Cs3B7O12 (R3m) by GGA-PBEsol => volume 13.8 Å³ per atom
chalcopyrite AlCuTe2 by r2SCAN meta-GGA => volume 27.4 Å³ per atom
YAg6Zn6 (Immm) by r2SCAN meta-GGA => volume 16.6 Å³ per atom
tetragonal BeCN2 (I-42d) by r2SCANh => volume 9.4 Å³ per atom
monoclinic Cd3Te2S (Cc) by r2SCAN meta-GGA => volume 31.6 Å³ per atom
tetragonal TaC (tantalum carbide) (I41md) by r2SCAN meta-GGA => volume 11.5 Å³ per atom; vs lab value: TaC (Fm-3m): volume 11.04 Å³/atom (diffraction)
orthorhombic ordered Ga0.2Al0.8P (Imm2) by HSE06 hybrid DFT => volume 20.5 Å³ per atom
monoclinic HoGeF7 (P21/c) by r2SCAN0 => volume 12.6 Å³ per atom
PdPtSe3 (P2/c) by r2SCAN+rVV10 => volume 23.5 Å³ per atom
Ge3SiO8 (Cmmm) by r2SCAN0 => volume 8.7 Å³ per atom
rhombohedral BaCdPbP2 (barium cadmium lead phosphide) (R-3m) by r2SCAN meta-GGA => volume 28.3 Å³ per atom
rhombohedral PtTeSe (R3m) by r2SCAN+rVV10 => volume 24.8 Å³ per atom
orthorhombic CaC2 (calcium carbide) (Cmcm) by r2SCAN meta-GGA => volume 12.8 Å³ per atom; vs lab value: CaC2 (P-1): volume 16.32 Å³/atom (diffraction)
tetragonal NbZr4Ge2Si (I4/mcm) by GGA-PBEsol => volume 18.5 Å³ per atom
rhombohedral SnIn3Pt4Ti4Li3 (R3m) by r2SCAN+rVV10 => volume 16.5 Å³ per atom
hexagonal intermetallic Ra2ThAu6 (P6/mmm) by r2SCAN meta-GGA => volume 27.9 Å³ per atom
tetragonal intermetallic ErScNb2Ru4 (P4/mmm) by r2SCAN meta-GGA => volume 16.4 Å³ per atom
hexagonal DyTa7O19 (dysprosium tantalum oxide) (P-6c2) by r2SCAN meta-GGA => volume 12.3 Å³ per atom
tetragonal ThMn2Ge2 (thorium manganese germanide) (I4/mmm) by r2SCAN meta-GGA => volume 18.9 Å³ per atom
HgB2S2 (P-3m1) by r2SCAN+rVV10 => volume 16.2 Å³ per atom
Ru4GaGe3 (Im-3m) by r2SCAN+rVV10 => volume 13.4 Å³ per atom
orthorhombic Ta3V5N10 (tantalum vanadium nitride) (Cmcm) by r2SCAN meta-GGA => volume 9.9 Å³ per atom
cubic Zn4Na3K7Ge4S17 (P-43m) by HSE06 hybrid DFT => volume 25.9 Å³ per atom
tetragonal ordered Hf0.25Ti0.75Nb (P-4m2) by GGA-PBEsol => volume 17.6 Å³ per atom
γ-GeTe by r2SCAN+rVV10 => volume 26.7 Å³ per atom; vs lab value: GeTe (Fm-3m): volume 26.81 Å³/atom (diffraction)
tetragonal LiGeBS4 (I-4) by r2SCAN meta-GGA => volume 19.1 Å³ per atom
RhPd2Sn4 (R-3m) by r2SCAN meta-GGA => volume 20.9 Å³ per atom
monoclinic TiAlScBeO6 (P21/c) by r2SCAN meta-GGA => volume 9.7 Å³ per atom
CoRuSi2 (R3) by r2SCAN meta-GGA => volume 12.0 Å³ per atom
monoclinic HgBiSb (mercury bismuth antimonide) (C2/m) by r2SCAN+rVV10 => volume 30.3 Å³ per atom
rhombohedral Li2Nb4O11 (lithium niobium oxide) (R-3c) by HSE06 hybrid DFT => volume 11.9 Å³ per atom
trigonal Zn4As8O7 (P3) by r2SCAN+rVV10 => volume 19.5 Å³ per atom